[DFT-LDA] Fe2PtNi (P2/m), +3% uniaxial strain along [010]: N(E) within ~0.2 eV of EF = 1.017 states/eV per atom, electron spin polarization in an energy window around EF = -50.74 %, highest spin magnetic moment among all atomic sites = 2.766 Bohr magnetons
[MS2] ScAl2As3 (P-6m2), on the lattice of ScAl2P3: N(E) within ~0.2 eV of EF = 0.191 states/eV per atom
[GGA-PBEsol] CuInS2 (copper indium sulfide) (P63/mmc): formation energy from the elements = -0.4 eV atom⁻¹ [measured: CuInS2 (I-42d): formation enthalpy -222 kJ/mol (give or take 0.034, from 902 to 1,110 K, by Knudsen-cell mass spectrometry)]
[GGA-PBE] SnGeSe2 (R-3m), [11-20]–[1-100] shear strain: +5.4%: total energy per atom referenced to zero strain = 8.393 meV per atom, shear stress σs = 1.936 GPa
[SevenNet-0 (machine-learned potential)] AgHg2N (silver mercury nitride) (P4/mmm): lowest zone-center optical phonon frequency (negative if imaginary) = -226.1 cm⁻¹
[GGA-PBEsol] Sr2HfRuO6 (strontium hafnium ruthenium oxide) (P4/mmm): net spin moment = 0.1 μB/atom
[WC] K4HgCS (R3m), (0001) biaxial strain, ε = +1%: calculated band-gap energy = 0.3 eV
[GGA-PBEsol] Mn3Si (manganese silicide) (Pm-3m): C12 = 219.4 GPa, C44 = 158.2 GPa, highest spin magnetic moment among all atomic sites = 1.597 Bohr magnetons, Poisson's ratio from the Hill-averaged bulk and shear moduli = 0.354 [measured: Mn3Si (Fm-3m): ordered moment 1.72 μB (single crystal, for Mn, single-crystal neutron diffraction)]
[PET-MAD-S 1.6 (machine-learned potential)] alpha-Si3N4, (0001) biaxial strain, ε = -3%: cell volume per atom = 10 Å3/atom [measured: unstrained Si3N4 (P31c): volume 10.49 Å³/atom (diffraction)]
[GGA-PBE] Ge3Si (P3m1), uniaxial [0001] strain of -1%: cell volume per atom = 23 Å3/atom
[PET-OMAD-S (machine-learned potential)] cubic perovskite RbPbI3: longitudinal wave velocity of the polycrystalline aggregate = 2.341 km/s, polycrystalline transverse sound velocity = 1.187 km/s, ΘD (elastic) = 108.6 K
[rev-vdW-DF2] WTi3Se2Te6 (P3m1): N(E) within ~0.4 eV of EF = 0.617 states/eV per atom
[PET-OMAD-S (machine-learned potential)] Zr2TiMoN4 (zirconium titanium molybdenum nitride) (I-4m2): cell volume per atom = 11 Å3/atom
[TPSS] Co-Fe compound CoFe (P-1) (remark: doubtful: it includes the strain energy of another functional's geometry): energy per atom referenced to the P21/m atomic arrangement = -3.123 meV per atom
[r2SCAN meta-GGA] GeSi3C4 (Pmm2), at a pressure of 4 GPa: N(E) within ~0.2 eV of EF = 0.177 states/eV per atom
[GGA-PBE] SnGeF8, free-standing 2D crystal (remark: doubtful): electron affinity = 6.6 eV
[SevenNet-l3i5 (machine-learned potential)] BaAl2TiO6 (barium aluminum titanium oxide) (P4/mmm): lowest zone-center optical phonon frequency (negative if imaginary) = -376.9 cm⁻¹
[optB88-vdW] SiSn (P63mc), (0001) biaxial strain, ε = -0.5%: cell volume per atom = 28 Å3/atom
[PET-OMAD-S (machine-learned potential)] Hg4TeSe3 (P-43m): cell volume per atom = 30 Å3/atom
[GFN1-xTB (tight binding)] zinc-blende InN: shear modulus (VRH average) = 30.81 GPa, polycrystalline Young's modulus (Hill) = 81.60 GPa, C11 = 110.4 GPa, C12 = 61.00 GPa, C44 = 35.70 GPa
[PBE+D3(BJ)] 1T-SnSe2, (0001) biaxial strain, ε = -2%: lowest zone-center optical phonon frequency (negative if imaginary) = 122.3 cm⁻¹
[r2SCAN meta-GGA] BaSnHf2O6 (barium tin hafnium oxide) (Pmm2): maximum first-shell O–neighbour separation r_max = 2.176 Å
[vdW-DF] Au2InAl3 (Fmm2) (remark: doubtful: it relaxed to a cell whose proportions differ from the given one's by over 8%): cell volume per atom = 20 Å3/atom
[HSE06@PBE] SnGe4SiN8 (Pm), uniaxial [100] strain of -1.6%: calculated minimum direct band gap = 3.352 eV
[GGA-PBEsol] MgCd5Se3Te3 (P3m1), +0.5% uniaxial strain along [0001] (remark: doubtful: the gap is so narrow that the bands may be inverted): electron band mass = 0.06 m_0
[SevenNet-0+D3(BJ) (machine-learned potential)] SbTeI (P21/c): cell volume per atom = 35 Å3/atom [measured: SbTeI (C2/m): volume 34.63 Å³/atom (diffraction)]
[GGA-PBEsol] Ga5AlP3As3 (Pmm2), uniaxial [001] strain of +1%: a = 3.916 Å, b = 3.916 Å, unit cell dimension c = 16.80 Å, crystal density = 4.469 g/cc, average nearest-neighbor distance = 2.401 Å, shortest Ga nearest-neighbour distance = 2.375 Å
[r²SCAN+rVV10] Sn3BrI5 (P3m1): formation energy from the elements = -0.8 eV atom⁻¹
[DFT-LDA] V2MoO8, sheet: calculated band-gap energy = 1.2 eV
[GGA-PBE] GaP (gallium phosphide): calculated minimum direct band gap = 1.902 eV [measured: smallest direct gap 2.88 eV (0 K, optical absorption)]
[MACE-MPA-0 (machine-learned potential)] SnSrTi2O6 (tin strontium titanium oxide) (Fm-3m) (remark: without LO-TO splitting): ω_max(Γ) = 797 cm⁻¹
[DFT-LDA] InGaAs2 (indium gallium arsenide) (P3m1), (11-20) biaxial strain, ε = +1.5% (remark: without LO-TO splitting): ω_max(Γ) = 243 cm⁻¹